1. cubic Ti6ZnSn (221) [Pm-3]: r²SCAN surface energy 1.88 J/m2
2. monoclinic CdZn15O16 [Cm]: r2SCANh volume 12.0 Å³/atom
3. orthorhombic Cu2CdSnTe2S2 [Fmm2], neutral Cu monovacancy: r²SCAN change of the net moment by a vacancy 0.00 μB
4. rock-salt tantalum monocarbide [Fm-3m]: r²SCAN surface energy of the lowest termination of the easiest face 1.61 J/m², work function of the lowest termination of the easiest face 3.58 eV
5. hexagonal PrMg5 [P6/mmm], interstitial C: r²SCAN (remark: 4f moments left out) binding energy of one added C atom -0.83 eV, volume that one added C atom takes up 5.1 Å³, change of the cell's net moment with one C atom added 0.00 μB
6. hexagonal lanthanum heptatantalate [P-6c2], interstitial Ga: r2SCAN, against HSE06's band edges defect's deepest level, from the nearer band edge 1.40 eV
7. CsYHgSe3 [Cmcm]: QSGW with the vertex band gap by QSGW with the vertex 3.06 eV, least direct gap by QSGW with the vertex 3.06 eV [experimental value: band gap 2.54 eV (orthorhombic, single crystal, (001) face, measured on (001) crystal face), band gap 2.54 eV (single crystal, (001) face, single-crystal optical absorption)]
8. cubic samarium stannate [Fd-3m], neutral O monovacancy, μ_O at the O-rich limit: HSE06 formation energy 4.29 eV